Rb₂AgYF₆ in I4/m was studied in DFT (r2SCAN), where its calculated least direct gap equals 3.75 eV. Within hybrid DFT (HSE06), Cs₂BrClF₂ in I4mm is found to have a calculated least direct gap of 4.35 eV. Experiment gives CsAu(IO3)4 (C2) a band gap of 2.6 eV. CsAu(IO₃)₄ in P1 was studied in hybrid DFT (HSE06), where its calculated least direct gap equals 3.56 eV. Rb₂LiGaF₆ in R3̄m was studied in DFT (r2SCAN), where its calculated least direct gap equals 7.47 eV. Sr2Pb2BrCl7 in Pm was studied in hybrid DFT (HSE06), where its calculated least direct gap equals 4.77 eV. BaMgScF₇ in Amm2 was studied in hybrid DFT (HSE06), where its calculated least direct gap equals 8.31 eV. Experimentally, SrO (Fm-3m) has a smallest direct gap of 5.79 eV (NaCl type, single crystal, 2 K, direct gap at X point). Within hybrid DFT (HSE06), rock-salt SrO in Fm-3m is found to have a calculated least direct gap of 4.88 eV. RbTaB2O6 in Cm was studied in hybrid DFT (HSE06), where its calculated least direct gap equals 5.53 eV and its calculated band gap with spin-orbit coupling equals 5.12 eV. TlSbS₂ in P1̄ was studied in DFT (r2SCAN), where its calculated least direct gap equals 1.27 eV. Within hybrid DFT (HSE06), K₂Na₂CdP₂ in R3̄m is found to have a calculated least direct gap of 1.66 eV. Within DFT (r2SCAN), NaNO₃ in P2/c is found to have a calculated least direct gap of 3.64 eV. SbBO₃ in P2₁/c was studied in DFT-PBEsol, where its calculated least direct gap equals 3.82 eV. Na₃BN₂ in P4₂/mnm was studied in hybrid DFT (HSE06), where its calculated least direct gap equals 2.98 eV. When AgI (P63mc) is measured, the band gap is 2.8 eV. When AgI (iodyrite, hexagonal, P63mc) is measured, the density is 5.69 g/cm³ (specific gravity). Within HSE06+D3, AgI-IV is found to have a calculated least direct gap of 2.27 eV, a density of 6.65 g/cm³ and an energy above competing phases of 13 meV/atom. Within hybrid DFT (HSE06), BaCN₂ in Pnma is found to have a calculated least direct gap of 4.58 eV. SrCd₂O₃ in R3m was studied in DFT (r2SCAN), where its calculated least direct gap equals 1.15 eV. perovskite RbCaH₃ was studied in hybrid DFT (HSE06), where its calculated least direct gap equals 4.45 eV. Within hybrid DFT (HSE06), CrSeCl in F-43m is found to have a calculated least direct gap of 2.46 eV. Within hybrid DFT (HSE06), β-MgH₂ in Pa3̄ is found to have a calculated least direct gap of 4.35 eV. K₂PtS₂ in Immm was studied in r2SCAN+rVV10, where its calculated least direct gap equals 2.15 eV. Experiment gives BeAl2O4 (Pnma) a band gap of 9.0 eV (approximate value). Within hybrid DFT (HSE06), BeAl₂O₄ in Pnma is found to have a calculated least direct gap of 8.33 eV. Within DFT (r2SCAN), NaAcO₂ in R3̄m is found to have a calculated least direct gap of 4.25 eV. Lu₂O₂(SO₄) in I4̄2m was studied in hybrid DFT (HSE06), where its calculated least direct gap equals 7.17 eV. Within HSE06+D3, Mg₂AsBr in I4̄2d is found to have a calculated least direct gap of 2.56 eV, a density of 3.11 g/cm³ and an energy above competing phases of 229 meV/atom.